DFT results

According to DFT (PBEsol), Zr3Ru3Si2Ge [P-62c] has a near-Fermi-level density of states (DOS, window half-width ≈ 0.4 eV) of 0.499 states/eV per atom, a max. Γ phonon freq. (computed cell) of 418.4 cm⁻¹ and an energy measured from that of the P-62m ordering with an unlike-pair fraction of 50% of -52.05 meV atom⁻¹.
According to DFT (PBEsol), YLuZr6Cu4 [I4mm] has a near-Fermi-level density of states (DOS, window half-width ≈ 0.4 eV) of 0.846 states/eV per atom, a modulus of rigidity (Hill average) of 43.87 GPa, an isotropic Young's modulus in the Voigt–Reuss–Hill (VRH) scheme of 114.8 GPa, a C11 of 143.0 GPa, a C12 of 73.88 GPa and a C13 of 81.04 GPa.
At the LAK level, Ti6NbAl5 [P2/m] (+4.5% shear strain between [100] and [010]) shows a near-Fermi-level density of states (DOS, window half-width ≈ 0.4 eV) of 0.748 states/eV per atom.
According to DFT (PBEsol), InSnBi [Pnma] has a near-Fermi-level density of states (DOS, window half-width ≈ 0.4 eV) of 0.481 states/eV per atom.
According to MGGAC, Fe6C3N2 [R-3m] has a near-Fermi-level density of states (DOS, window half-width ≈ 0.4 eV) of 0.816 states/eV per atom.
According to WC, Pd2AsTe3 [P-3m1] has a near-Fermi-level density of states (DOS, window half-width ≈ 0.4 eV) of 0.419 states/eV per atom.
According to DFT (PBEsol), Sc3Ti5N8 [R-3m] (-1% uniaxial strain along [1-100]) has a near-Fermi-level density of states (DOS, window half-width ≈ 0.4 eV) of 0.342 states/eV per atom, a strain energy per atom of 1.479 meV atom⁻¹ and an axial stress under uniaxial loading (tensile positive) of -4.556 GPa.
At the DFT-LDA level, BaLa5O8 [I-4] shows a near-Fermi-level density of states (DOS, window half-width ≈ 0.4 eV) of 0.498 states/eV per atom.
At the DFT (PBEsol) level, Y6Ag4AlGa [C2/m] (+0.8% biaxial strain in the (010) plane) shows a near-Fermi-level density of states (DOS, window half-width ≈ 0.4 eV) of 0.849 states/eV per atom, a strain energy per atom of 1.135 meV atom⁻¹ and an avg. in-plane stress (+ = tension) of 0.909 GPa.
At the r2SCAN+D3(BJ) level, Sn3S2Se2Te2 [P3m1] (P3m1 order with 0% unlike pairs) shows a near-Fermi-level density of states (DOS, window half-width ≈ 0.4 eV) of 0.203 states/eV per atom and an energy measured from that of the P3m1 ordering with an unlike-pair fraction of 33% of -5.574 meV atom⁻¹.
At the PBEsol+D3(BJ) level, Sn3SSe3Te2 [P3m1] (P3m1 order with 0% unlike pairs) shows a near-Fermi-level density of states (DOS, window half-width ≈ 0.4 eV) of 0.265 states/eV per atom.
At the OFR2 level, WCd12 [Im-3] shows a near-Fermi-level density of states (DOS, window half-width ≈ 0.4 eV) of 0.409 states/eV per atom.
At the r2SCAN+rVV10 level, MoTi3S4Se4 [P3m1] (on the lattice of MoSn3S4Se4) shows a near-Fermi-level density of states (DOS, window half-width ≈ 0.4 eV) of 0.447 states/eV per atom.
According to r2SCAN meta-GGA, BaRuPtO6 [P-31c] has a near-Fermi-level density of states (DOS, window half-width ≈ 0.4 eV) of 0.312 states/eV per atom, a degree of spin polarisation around E_F of 81.21 % and a highest spin moment of any atom of 1.514 μB.
At the TM level, YZnAl [P63/mmc] (on the lattice of YZnSn) shows a near-Fermi-level density of states (DOS, window half-width ≈ 0.4 eV) of 0.657 states/eV per atom.
At the r2SCAN meta-GGA level, Sr3Pd3Ga2Sn [Imm2] shows a near-Fermi-level density of states (DOS, window half-width ≈ 0.4 eV) of 0.450 states/eV per atom and a total energy with respect to the Amm2-ordered phase of 3.295 meV atom⁻¹.
At the DFT-LDA level, MnCdAl2 [I4/mmm] shows a near-Fermi-level density of states (DOS, window half-width ≈ 0.4 eV) of 0.308 states/eV per atom, a highest spin moment of any atom of 2.078 μB, an E_MAE (easy axis > 0) of -0.028 meV atom⁻¹, a K_u of -0.310 MJ/m³ and an orbital part of the moment on the most strongly magnetic element of 0.035 μB.
At the DFT (PBEsol) level, manganese mononitride (MnN) [I4/mmm] (+2% biaxial strain in the (001) plane, other dimensions held) shows a near-Fermi-level density of states (DOS, window half-width ≈ 0.4 eV) of 0.482 states/eV per atom, a highest spin moment of any atom of 3.032 μB, an E_MAE (easy axis > 0) of 0.009 meV atom⁻¹, a K_u of 0.156 MJ/m³, an orbital part of the moment on the most strongly magnetic element of -0.003 μB and a strain energy per atom of 11.19 meV atom⁻¹. Experiment gives unstrained MnN (theta-MnN, tetragonally distorted NaCl type, I4/mmm) an ordered moment of 3.3 μB (for Mn, 300 K, neutron powder diffraction).
At the rMS-RPBEl level, Y6In3O2 [I4/mmm] shows a near-Fermi-level density of states (DOS, window half-width ≈ 0.4 eV) of 0.524 states/eV per atom.
According to HSE06 hybrid DFT, Ba4CoCuSi6 [Fmm2] has a near-Fermi-level density of states (DOS, window half-width ≈ 0.4 eV) of 0.238 states/eV per atom, a degree of spin polarisation around E_F of -14.21 % and a highest spin moment of any atom of 2.022 μB.
According to DFT-LDA, IrTl2BiO8 [Cmmm] has a near-Fermi-level density of states (DOS, window half-width ≈ 0.4 eV) of 0.368 states/eV per atom, a degree of spin polarisation around E_F of 9.96 % and a highest spin moment of any atom of 0.461 μB.
At the r2SCAN meta-GGA level, Cd6SSeTe4 [P-3m1] shows a near-Fermi-level density of states (DOS, window half-width ≈ 0.4 eV) of 0.278 states/eV per atom.
According to mBEEF, Si3GeSn2 [P3m1] (-3% biaxial strain in the (0001) plane, other dimensions held) has a near-Fermi-level density of states (DOS, window half-width ≈ 0.4 eV) of 0.160 states/eV per atom.
At the GFN1-xTB (tight binding) level, Pt3PdSe8 [R-3m] shows a near-Fermi-level density of states (DOS, window half-width ≈ 0.4 eV) of 0.200 states/eV per atom.